{"formula": "Ga₂SeS", "sg": "P-3m1", "xc": "r2SCAN+D4", "calculated electronic band gap [eV]": 1.8}
{"formula": "Ba₄P₂O", "sg": "Cmce", "xc": "HSE", "calculated electronic band gap [eV]": 1.6}
{"formula": "CsAuO₂", "sg": "Cmcm", "xc": "r²SCAN", "calculated electronic band gap [eV]": 2.0}
{"formula": "KCu₂NbSe₄", "sg": "Ama2", "xc": "HSE", "calculated electronic band gap [eV]": 2.3}
{"formula": "Sn₂OF₅", "sg": "C2/m", "xc": "HSE", "calculated electronic band gap [eV]": 3.3}
{"formula": "Cd4ZnSe5", "sg": "I-4", "xc": "HSE", "calculated electronic band gap [eV]": 1.6}
{"formula": "Mg3Se2S", "sg": "P-3m1", "xc": "DD-RSH-CAM with spin-orbit coupling", "calculated electronic band gap [eV]": 3.1}
{"formula": "Cu₂ZnSiTe₂Se₂", "sg": "C2", "xc": "HSE", "calculated electronic band gap [eV]": 1.6}
{"formula": "NaGaP", "sg": "P-3m1", "xc": "HSE", "calculated electronic band gap [eV]": 0.0}
{"formula": "Dy₃GaTe₂", "sg": "C2/m", "xc": "r²SCAN", "remark": "4f levels left out", "calculated electronic band gap [eV]": 0.0}
{"formula": "SrSiO₃ (strontium metasilicate)", "sg": "P-1", "xc": "HSE", "calculated electronic band gap [eV]": 6.2}
{"formula": "BiSnSbO₆", "sg": "P312", "xc": "G0W0 with spin-orbit coupling", "calculated electronic band gap [eV]": 3.6, "measured": "BiSnSbO6 (cubic pyrochlore, Fd-3m): band gap 2.83 eV (powder, UV-vis diffuse reflectance)"}